According to r2SCAN0, Tl6SeI4 [P4/mnc] (r2SCAN+rVV10 optimized structure) has a calculated E_gap of 2.8 eV. In the lab, Tl6SeI4 (P4/mnc) shows a band gap of 1.86 eV (tetragonal, direct).

According to LDA, Pd2In3 [P-3m1] has a formation enthalpy of -0.5 eV atom⁻¹. In experiments on it, the formation enthalpy is -276.1 kJ/mol (powder, 320 K, tin solution calorimetry).

At the B3LYP level, spinel ZnGa2O4 [Fd-3m] shows a second-order elastic constant C33 of 256 GPa, a second-order elastic constant C44 of 120 GPa and a second-order elastic constant C66 of 120 GPa.

According to r2SCAN+D4, Ni31Si12 [P321] has a bulk modulus of 230 GPa.